First-principles data

Calculations on orthorhombic Sr2Pb2O3S (Fmm2) with rev-vdW-DF2 yield a CBM effective mass of 0.33 m_0.
Calculations on tetragonal HfWO5 (I4mm) with PW91 (remark: doubtful: it includes the strain energy of another functional's geometry) yield a ΔH_f of -2.71 eV/atom.
With HSE06, we obtain for a sheet of GeBiSbTe4 (-1% biaxial strain in its plane) a calculated E_g^dir of 0.878 eV.
With PBEsol, we obtain for monoclinic Sn2GeSiO8 (C2/m) a calculated band gap of 1.41 eV.
With PBE, we obtain for LaTaO4 (P-4m2) an average volume per atom of 12.8 Å³/atom. As measured, LaTaO4 (Cmc21) has a volume of 13.70 Å³/atom (diffraction).
With MACE-MPA-0 (machine-learned potential), we obtain for tetragonal HfZr2GeO8 (I-4) (+1% biaxial strain parallel to (001)) an average volume per atom of 11.4 Å³/atom.
With LDA, we obtain for monoclinic ordered PbSe0.4Te0.6 (C2/m) (remark: doubtful: the gap is so narrow that the bands may be inverted) a harmonic mean of the directional hole effective masses of 0.073 m_0.
With PBEsol, we obtain for CuGaSn (I4mm) a density of states within about 0.2 eV of the Fermi energy of 0.394 states/eV per atom and a Fermi-surface average of v_F of 11.36 10⁵ m/s.
Calculations on orthorhombic Fe3Co5 (Pmm2) with revTPSS yield a calculated band gap of 0.00 eV.
Calculations on Ca2CoAg (P4/mmm) with PBEsol yield an average volume per atom of 21.4 Å³/atom.
With GW (G0W0 from LDA), we obtain for 3C-SiC (F-43m) (under uniaxial strain of +2.4% in the [001] direction) a calculated band gap of 2.11 eV. Experiment gives unstrained SiC (3C, F-43m) a band gap of 2.2 eV (bulk).
Calculations on monoclinic RuCoNi2Ge4 (Pm) (+1.5% biaxial strain parallel to (001)) with PBEsol yield a distance from germanium to the furthest atom in its first coordination sphere of 2.838 Å and a strain perpendicular to the (001) plane of -1.041 %.
Calculations on CuPt-ordered InGaSb2 (R3m) with PBE (remark: doubtful) yield a Voigt–Reuss–Hill shear modulus of 21.05 GPa, an E_VRH of 53.60 GPa, a ν_VRH of 0.273, a H_V (empirical estimate) of 3.179 GPa, a longitudinal wave speed c_L in a polycrystal of 3.567 km/s and an aggregate shear-wave velocity V_S of 1.994 km/s.
With PBEsol, we obtain for orthorhombic NbCr2Si6 (C222) (-1% biaxial strain parallel to (001)) an average volume per atom of 12.5 Å³/atom.
With PBEsol, we obtain for L11 NiCu (R-3m) (remark: doubtful: it includes the strain energy of another functional's geometry) a ΔH_f of 0.02 eV/atom.
Calculations on tetragonal BaSrHf2O6 (P4/mmm) (under uniaxial strain of +1.2% in the [110] direction) with PET-OMat-S (machine-learned potential) yield an average volume per atom of 14.6 Å³/atom.